First-principles data

## Tl2Ag3InTe4 in Pmn21, No. 31
r²SCAN+rVV10 results
E_form: -0.3 eV per atom

## Hg2I3Br in Pmm2
r²SCAN+D3 results
E_form: -0.4 eV per atom

## Fe2OsAs6 in Pnnm
r2SCAN results
E_form: -0.2 eV per atom

## Sr6Mn5Re6O32 in R-3, No. 148
r²SCAN+U results
E_form: -2.3 eV per atom

## K3Pt5Au in Imma, No. 74
r2SCAN results
E_form: -0.3 eV per atom

## KAuBr4 in C2/c, No. 15
r²SCAN+rVV10 results
E_form: -0.8 eV per atom
measured: KAuBr4 (P21/c): formation enthalpy -486.1 kJ/mol (isoperibol solution calorimetry)

## rubidium tantalate in R3m, No. 160
r²SCANh results
E_form: -2.8 eV per atom

## Fe2CrCl6 in Pnnm, No. 58
r²SCAN+U results
E_form: -1.2 eV per atom